DFT results

TaIrSi (F-43m), -4.5% uniaxial strain along [111]; r²SCAN; energy relative to the unstrained cell: 35.05 meV/atom; uniaxial stress, positive in tension: -14.44 GPa
Nb$_{2}$CrFe (Fm$\bar{3}$m); RPA@PBEsol (remark: doubtful: it includes the strain energy of another functional's geometry); formation energy: 0.0 eV per atom
Hf2ZrSeTe5 (P3m1); rVV10 (remark: without LO-TO splitting); highest zone-center phonon: 211 cm⁻¹
NiSi (P4/nmm), at the lattice parameters of PdSi; HSE06; lowest optical phonon at the zone centre (negative if imaginary): 128.2 cm⁻¹
MgO (P4$_{2}$/mnm); HSE06; volume: 12 Å³ per atom; vs expt.: MgO (Fm-3m): volume 9.34 Å³/atom (diffraction)
Ru2CuAl3 (Cmmm), at 7.5 GPa; HSE06; lowest optical phonon at the zone centre (negative if imaginary): 158.1 cm⁻¹
Zr$_{4}$W$_{4}$Al$_{3}$Ga (Amm2); r²SCAN; volume: 18 Å³ per atom
Zr$_{3}$Au$_{2}$Cd (P4/mmm); PET-OMat-S (machine-learned potential); bulk modulus: 105 GPa
LuSbTe (I4/mmm); MACE-MPA-0 (machine-learned potential); elastic constant C44: 24.33 GPa; Poisson's ratio (Hill average): 0.277; longitudinal speed of sound in a polycrystal: 3.518 km/s; transverse speed of sound in a polycrystal: 1.952 km/s; elastic Debye temperature: 214.2 K
2H-Si, under biaxial strain of -2% in the (11$\bar{2}$0) plane; r²SCAN; energy relative to the unstrained cell: 11.75 meV/atom; mean in-plane stress, positive in tension: -4.764 GPa
Ti$_{2}$NbZn$_{3}$ (P4/mmm); GGA-PBEsol; resistivity times mean free path, ρλ (in the basal plane): 6.972 10⁻¹⁶ Ω m²; resistivity times mean free path, ρλ (along c): 22.01 10⁻¹⁶ Ω m²; Poisson's ratio (Hill average): 0.321
Ba$_{2}$CuO$_{2}$Cl (R$\bar{3}$m); GGA-PBEsol; formation energy: -2.2 eV per atom